Formula  Symmetry  System  Method  Remark  Result  measured
CH2ClI  Pna21, No. 33  under 4 GPa pressure  HSE06+D3(BJ)  -  electron effective mass 1.07 m_e  -
Cr-Ir-Ni compound CrIr2Ni9  P4/mmm, No. 123  in the CrFe2Ni9 lattice  DFT (r2SCAN)  -  magnetic moment 0.88 μB/atom  -
scheelite strontium tungstate  -  biaxially strained by -2.4% in the (110) plane  PET-OMAD-S (machine-learned potential)  -  energy relative to the unstrained cell 5.980 meV/atom; mean in-plane stress, positive in tension -2.503 GPa  -
BaCdAsF  P4/nmm, No. 129  -  evGW0@PBEsol  -  computed band gap 1.63 eV  -
YLuO3  Pnma  -  HSE06+BSE  -  refractive index at 589 nm with excitons 2.030  -
beta-Si3N4  P63/m  -2.4% uniaxial strain along [0001], other dimensions held  r2SCAN+rVV10  -  computed band gap 5.17 eV  unstrained Si3N4 (amorphous): band gap 5.0 eV (298 K)
RhNi2Pt2  C2/m  -  DFT (PBEsol)  -  density of states within about 0.2 eV of the Fermi level 1.666 states/eV per atom; spin polarisation near the Fermi level -10.49 %; largest spin moment on one atom 0.564 μB  -
cesium copper gold carbide Cs2CuAuC4  P4/mmm, No. 123  -  DFT (r2SCAN)  doubtful  hole mass (harmonic mean over directions) 0.828 m_e  -
TlH2N  P21/m, No. 11  -  rev-vdW-DF2  -  computed smallest direct gap 0.983 eV  -
Sr2SnI6  R-3m  at 2 GPa  DFT (LDA)  -  computed band gap 1.92 eV  -
Ti-Sn compound Ti5Sn  Cmmm, No. 65  -  SOGGA11  -  formation energy -0.24 eV/atom  -
Ba2YNbO6  Fm-3m  +0.8% biaxial strain in the (001) plane  DFT (r2SCAN)  -  volume 15.3 Å³/atom  unstrained Ba2YNbO6 (Fm-3m): volume 14.99 Å³/atom (diffraction)
Zr-Ti-Bi compound Zr2TiBi  Cmcm, No. 63  -2.25% [001] uniaxial strain, lateral dimensions fixed  DFT (r2SCAN)  -  density of states within about 0.2 eV of the Fermi level 0.952 states/eV per atom  -
Ba2CoAl  R3m  -  DFT (PBEsol)  -  density of states within about 0.2 eV of the Fermi level 1.100 states/eV per atom; mean Fermi velocity 2.141 10⁵ m/s; shear modulus (Hill average) 3.53 GPa; Young's modulus (Hill average) 9.91 GPa; elastic constant C11 34.84 GPa; elastic constant C12 29.35 GPa  -
Y-Pd-Ag compound Y2PdAg  Fm-3m, No. 225  -  WC  -  elastic constant C44 33.61 GPa; Poisson's ratio (Hill average) 0.346; longitudinal speed of sound in a polycrystal 4.194 km/s; transverse speed of sound in a polycrystal 2.036 km/s; elastic Debye temperature 243.8 K  -
lead cadmium zinc selenide PbCdZn2Se4  P3m1, No. 156  -  revPBE0  -  computed smallest direct gap 2.880 eV  -
lead scandium bismuth oxide Pb2ScBiO6  Fm-3m, No. 225  -  DFT (PBEsol)  doubtful  hole mass (harmonic mean over directions) 1.563 m_e  -
PbSbAsO6  P312  -  DFT (r2SCAN)  -  elastic Debye temperature 392.6 K  -
UBi  Fm-3m  -  DFT (LDA)  -  density of states within about 0.2 eV of the Fermi level 4.411 states/eV per atom; mean Fermi velocity 0.751 10⁵ m/s; spin polarisation near the Fermi level 89.17 %; shear modulus (Hill average) 25.40 GPa; Young's modulus (Hill average) 68.64 GPa; elastic constant C11 216.6 GPa  -
Cs2SCl2Br4  I4/mmm  -  PET-MAD-S 1.6 (machine-learned potential)  -  volume 33.3 Å³/atom  -
C7H9NO2Se  P1, No. 1  -  DFT (r2SCAN)  -  computed band gap 4.41 eV  -
MgCo2AsP  Fmm2, No. 42  I4mm-ordered  DFT (LDA)  -  computed band gap 0.00 eV  -
TaIrCoCu  F-43m  -  MS-PBEl  -  volume 13.4 Å³/atom  -
Sr-Pd-Zn-Ga compound Sr2Pd3ZnGa4  P-4m2, No. 115  -  WC  doubtful: it includes the strain energy of another functional's geometry  formation energy -0.67 eV/atom  -